Simulation summary

Crystal	Symmetry	Functional	Average volume per atom [Å³ per atom]	experiment
orthorhombic Y5Ru2Te2	Cmcm, No. 63	r²SCAN+rVV10	25.8	-
rhombohedral La5Co2B6	R-3m, No. 166	DFT-r2SCAN	17.0	-
orthorhombic UBN	Cmcm, No. 63	DFT-r2SCAN	11.9	volume 11.75 Å³/atom (diffraction)
monoclinic La3Mg2Sn4	C2/m, No. 12	DFT-r2SCAN	28.9	-
cubic Zr2Ru6C	Fm-3m, No. 225	DFT-r2SCAN	14.2	-
Na2CuPS4	I-4	DFT-r2SCAN	20.9	-
MgCoTi(PO4)3	R3c	r²SCAN+U	11.9	-
hexagonal HfZrNi4Ga2	P-6m2, No. 187	DFT-r2SCAN	14.2	-
Y6PTe5	C2/m	r²SCAN+rVV10	28.1	-
tetragonal AuAlAt4	I-4, No. 82	r²SCAN+rVV10	40.2	-
rhombohedral PbFeO3	R-3, No. 148	r²SCAN+U	12.9	-
CdV2O6	C2/m	DFT-r2SCAN	13.6	volume 12.01 Å³/atom (diffraction)
trigonal NaCuMgF6	P312, No. 149	DFT-r2SCAN	12.2	-
monoclinic Ti2GaAl6	C2/m, No. 12	DFT-r2SCAN	15.8	-
tetragonal Na3UO4	I4/mmm, No. 139	r²SCAN+U	13.2	-
triclinic C12H8Hg2I4N6	P-1, No. 2	r²SCAN+rVV10	15.3	volume 16.13 Å³/atom (298 K, diffraction)
D019 Fe3Sn	-	DFT-r2SCAN	14.2	volume 13.98 Å³/atom (diffraction)
cubic CeV2Al20	Fd-3m, No. 227	DFT-r2SCAN	16.3	volume 16.77 Å³/atom (298 K, diffraction)
tetragonal La2MgSnN	P4/mmm, No. 123	DFT-r2SCAN	23.9	-
tetragonal Pd12PtZn3	P4/mmm, No. 123	DFT-r2SCAN	14.6	-
C13H13N3O2	P21	r²SCAN+rVV10	9.6	-
Sc2PdGa	P4/mmm	DFT-r2SCAN	18.3	-
monazite europium phosphate	-	DFT-r2SCAN	11.9	volume 11.57 Å³/atom (diffraction)
Nd6RuBr10	P-1	r²SCAN+rVV10	33.4	-
hexagonal Zr7Ir3	P6_3mc, No. 186	DFT-r2SCAN	21.2	-
tetragonal Sr2Pt3AgAs4	P-4m2, No. 115	DFT-r2SCAN	20.4	-
orthorhombic RbPSe6	Pca2_1, No. 29	r²SCAN+rVV10	28.8	volume 28.92 Å³/atom (293 K, diffraction)
tetragonal MoFe3Pt12	P4/mmm, No. 123	DFT-r2SCAN	14.8	-
hexagonal Hf3Fe2Zn3	P-62m, No. 189	DFT-r2SCAN	16.5	-
monoclinic RbNpMoO6	C2/m, No. 12	DFT-r2SCAN	17.0	-
Ca3HfNb3N8	R-3m	DFT-r2SCAN	12.9	-
cubic CaPdCu4	F-43m, No. 216	DFT-r2SCAN	14.4	-